Formula  Space group  Case  lab value  Method  Remark  Ionization energy [eV]
wurtzite InN  P63mc  (10-10) surface, 6.2 Å film  -  PBE  -  5.20
AsGa3P2  Imm2  (010) surface plane, thickness t = 5.8 Å  -  PBE+SOC  -  5.11
cubic Ag2O  Pn-3m  (111) surface, 13.6 Å film  -  HSE06+D3(BJ)  -  5.44
Cd3SSe2  Cmc2_1  (010) surface plane, thickness t = 7.4 Å  -  r2SCAN  -  6.04
Ga4AlAs5  Imm2  (100) surface, 4.0 Å film  -  PBEsol  -  5.33
half-Heusler GePtTi  F-43m  (110) surface plane, thickness t = 10.6 Å  -  PBE  -  4.28
Si  Ia-3  (110) surface plane, 9.4 Å thick hydrogen-passivated film  -  RPBE  -  4.47
Al2GaInSe4  -  neutral vacancy on the selenium sublattice (V_Se) (next to 2 Al and 1 Ga) in a sheet, 32-atom simulation cell  -  HSE06@PBE  doubtful  5.97
4H-CSi  P6_3mc  (10-10) surface plane, 10.7 Å thick hydrogen-passivated film  -  LDA  -  5.11
ordered In0.5Al0.5N  Pna2_1  (100) surface plane, thickness t = 5.8 Å  -  PBE  -  5.34
rhombohedral Sb2Se3  -  two-dimensional (2D) nanosheet, number of layers: 2  Sb2Se3 (orthorhombic, Pbnm setting, Pnma): ionisation energy = 5.13 eV ((100) face, XPS valence band edge and secondary electron cut-off)  r2SCAN+rVV10  -  5.27
LaCuOSe  P4/nmm  (100) surface, 4.0 Å film  -  PBEsol  -  4.03
BrHOPb  Pnma  (100) surface plane, thickness t = 10.9 Å  -  HSE06@PBE  -  7.28
monoclinic InSe  C2/m  sheet, 3 layers  -  HSE06@PBE  -  5.84
2H-Si0.5Ge0.5  -  (10-10) surface plane, 10.3 Å thick hydrogen-passivated film  -  r2SCAN  -  4.58
Cd3Se2Te  P3m1  (11-20) surface, 4.5 Å film  -  PBE  -  5.64
chalcopyrite AgGaS2  I-42d  (110) surface plane, thickness t = 6.1 Å  -  PBE  -  6.00
BaIPSr  R3m  (11-20) surface plane, thickness t = 4.6 Å  -  HSE06@PBE  -  3.67
corundum-type In2O3  R-3c  (10-11) surface, 4.6 Å film  In2O3 (Ia-3): ionisation energy = 8.15 eV  RPBE  -  5.69
chalcopyrite CdSnP2  I-42d  (110) surface, 8.3 Å film  -  PBEsol  -  5.24
Al2As3In3P2  Cm  (010) surface plane, thickness t = 8.3 Å  -  HSE06@PBE  -  5.68
AuRb  Pm-3m  (110) surface plane, thickness t = 17.8 Å  -  RPBE  -  3.37
AgBiClP  -  sulfur substitutional on phosphorus (S_P) in a sheet, in-plane strain ε_xx = ε_yy = +1%, 25% S  -  LAK  doubtful  3.79
AlLaTe3  I-4m2  (100) surface plane, thickness t = 4.4 Å  -  PBEsol  -  4.64
MoS3SeW  Cm  two-dimensional (2D) nanosheet, number of layers: 2  -  PBE+D3(BJ)  doubtful  5.62
Bi2SeTe2  R-3m  two-dimensional (2D) nanosheet, number of layers: 3  -  revPBE+D3  -  4.99
SSeSn  Cm  two-dimensional (2D) nanosheet, 1 ML  -  r2SCAN+D3(BJ)  doubtful  6.46
Ga2S2Se  Imm2  (100) surface plane, thickness t = 3.7 Å  -  HSE06@PBE  -  6.76
Al6As3P2Sb  Cm  (010) surface plane, thickness t = 18.2 Å  -  HSE06@PBE  -  5.48
α-Ga2O3  -  (0001) surface plane, thickness t = 11.2 Å  -  PBE  -  6.96
MgO6V2  C2/m  (010) surface plane, thickness t = 3.5 Å  -  BLYP  -  7.05
SnGeO4  Cmmm  (010) surface, 6.6 Å film  -  PBE  -  7.68